Computed values

An N atom (bonded to N and O, and to 2 Mo of the surface) of intact adsorbed N2O on clean Mo(110) surface (θ = 0.89 nm⁻²) was studied in RPBE ΔSCF on r²SCAN+rVV10 geometries (remark: at best metastable, as a reacted form is lower), where its Fermi-referenced N 1s XPS binding energy calibrated to a single measured peak equals 399.86 eV.

Within r²SCAN with HSE06 band edges, Al_i in α-quartz silicon dioxide (growth conditions chosen to minimise the dopant's formation energy, Al chemical potential -1.5 eV referenced to the element) (remark: a lower state may be missing; an unsure finite-size correction; not checked against measurements) is found to have a defect formation energy at the valence band maximum (q = +3) of -6.70 eV, a defect formation energy at the valence band maximum (q = +2) of -2.96 eV and a defect formation energy at the valence band maximum (q = -3) of 28.11 eV.

An O atom (bonded to 1 In and 3 Zn at 1.92 to 2.11 Å) in amorphous In-Zn oxide (In:Zn = 1:5) (defect-free, quenched sample 1) was studied in LAK on r²SCAN geometries (remark: such values missed their lab check; a learned potential made the glass), where its electric quadrupole coupling constant C_Q of the O-17 nucleus equals -1.91 MHz.

Within DFT (r2SCAN), 4H-SiC (P63mc) with As on 2.78% of the C sites (1.3×10²¹ cm⁻³) (periodic array of neutral dopants, site beside 4 Si (hexagonal), at the undoped r2SCAN lattice, site symmetry 3m, no spin-orbit coupling) (remark: not checked against measurements; another form is close in energy, and other methods may prefer it) is found to have an energy of the lowest split conduction-band-edge level in the doped crystal relative to the undoped edge of -0.154 eV, a spectral weight of the lowest CBM-derived level of 87 %, a shift of the second-lowest split CBM level upon doping of 0.030 eV and a spectral weight of the first excited sublevel of the split conduction band minimum (CBM) of 10 %.

ZnAg2Mg (Fm-3m) was studied in DFT (PBEsol), where its lattice parameter a equals 6.378 Å. Experimentally, ZnAg2Mg (Fm-3m) has a = 6.452 Å (diffraction).

Within PBE0-D3(BJ)//ωB97X-D3(BJ), the gas-phase dissociative ionization e⁻ + RuEt(CO) → Ru(CO) + C2H5⁺ + 2 e⁻ (remark: not checked against measurements) is found to have a thermodynamic threshold (T = 0 K) of 10.55 eV.

Within HSE06 on r²SCAN+rVV10 geometries, Gd,Ga-codoped polar orthorhombic (Pca2_1) ZrO2 with Gd on 3.12% and Ga on 3.12% of the cation sites and compensating vacancies on 1.56% of the O sites (zero stress, single Zr30GdGaO63 SQS, lowest-energy unconstrained switching path found, 32 f.u. reversed) (remark: 4f levels left out) is found to have a calculated band-gap energy (at the transition state) of 5.33 eV.

One Ne atom in amorphous TiO2 (at one cell's bottleneck, in a ring of 5 Ti and 5 O atoms, centred 1.34 Å from the nearest atom of the undisturbed glass, closest contact Ne to O 2.27 Å) was studied in r²SCAN+rVV10 (remark: a learned potential made the glass; bonds of the glass change; the top is approximate, as no saddle converged), where its hop length equals 4.0 Å, its maximum net displacement of a glass atom in the jump over the barrier equals 0.5 Å, its Em of that single hop from its higher-energy site (coarser settings) equals 0.74 eV and its saddle-point energy of that single hop relative to its lower-energy endpoint (lower-precision settings) equals 1.11 eV.

ZB AlN containing 16.7% calcium and 8.33% vanadium (cation basis) (zero stress, one Al36Ca8V4N48 special quasirandom structure (SQS)) was studied in DFT (PBEsol) (remark: not checked against measurements; a structure has almost no gap, so the k-mesh may be too coarse), where its ΔE vs. wurtzite (B4) equals 103.4 meV per formula unit.

Within hybrid DFT (HSE06), substitutional Zr on the W site with an adjacent H adatom in freestanding single-layer 2H-WSe2 (remark: the same atoms are lower as another defect; not checked against measurements) is found to have a binding energy for neutral defects (isolated defects minus complex) of 1.60 eV.

Within harmonic transition-state theory on RPBE//rev-vdW-DF2, the reaction Ir(PF3)4* → Ir(PF3)3* + PF3* on Si-terminated IrSi(011) (axes b < a < c) is found to have a log10 k_fwd (s⁻¹) at 200 °C of 10.7, a log10 k_fwd (s⁻¹) at 300 °C of 11.0, a log10 k_fwd (s⁻¹) at 400 °C of 11.2 and a log10(k_rev/s⁻¹) at 300 °C, per site at unit coverages of -10.4.

The reaction O-AlMeCl* + H2O → O-AlCl(OH)* + CH4 (co-reactant's ligand exchange; following O-H* + AlMe2Cl → O-AlMeCl* + CH4; the grafted Al is bonded to one O and two OH of the surface) on hydroxylated α-Al2O3(0001) with 15.3 bridging OH/nm² (surface cell area 1.37 nm²) was studied in r²SCAN+rVV10, where its ZPE shift of the forward reaction barrier, from the adsorbed state equals -0.08 eV, its ZPE correction to the transition state energy, referenced to the separated reactants equals 0.01 eV, its zero-point energy correction to the adsorption energy before reaction equals 0.09 eV and its zero-point correction to ΔE_rxn, from the separated reactants to the separated products equals 0.07 eV.

Within DFT (r2SCAN), an In atom (bonded to 5 O at 2.02 to 2.23 Å) in amorphous InGaZnO_x (In/Ga/Zn molar ratio 3/1/2) (pristine, quenched model 3) (remark: such values missed their lab check, which had only other elements; a learned potential made the glass) is found to have an indium-115 quadrupolar coupling C_Q of -190 MHz and an electric-field-gradient (EFG) asymmetry η of 0.84.

Within DFT (r2SCAN), B_i in 4H-carborundum (N↑ − N↓ equivalent to 0 μB at q = +3 and 1 μB at q = +2, higher-lying local minimum at q = +2) (remark: this method missed its lab check) is found to have a (+3/+2) charge transition level above the VBM of 0.96 eV and a (+3/+2) charge transition level below the CBM of 1.65 eV.

gaseous InCl(NEt2) (name: chloro(diethylamido)indium) was studied in PBE0-D3(BJ)//ωB97X-D3(BJ) (remark: not checked against measurements), where its vertical IP equals 8.15 eV, its vertical EA equals 1.36 eV, its EA (adiabatic) equals 2.34 eV and its anion vertical electron detachment energy (VEDE) equals 2.86 eV.

Within rev-vdW-DF2//r²SCAN+rVV10, the reaction Ru* + Hhfac(g) → Ru(hfac)(g) + 0.5 H2(g) at the added Ru atom (originally bonded to 3 Ru) on adatom on Ru(0001) (surface unit cell of 1.57 nm²) (remark: not checked against measurements; another spin state is close in energy; its electronic state is in doubt) is found to have a ΔE_overall per atom removed of 3.18 eV.